δ-Lu₆UO₁₂ / DFT (r2SCAN) / average volume per atom 13 Å³ per atom
A15 V₃As in Pm3̄n, (110) surface plane / DFT (r2SCAN) / surface energy σ 2.3 J/m^2
Rb₂OsO₅ in I4mm / DFT (r2SCAN) / calculated Eg 1.7 eV
SrTi(PO4)2 in C2/c / hybrid DFT (HSE06) / average volume per atom 13 Å³ per atom [measured: volume = 12.90 Å³/atom (293 K, diffraction)]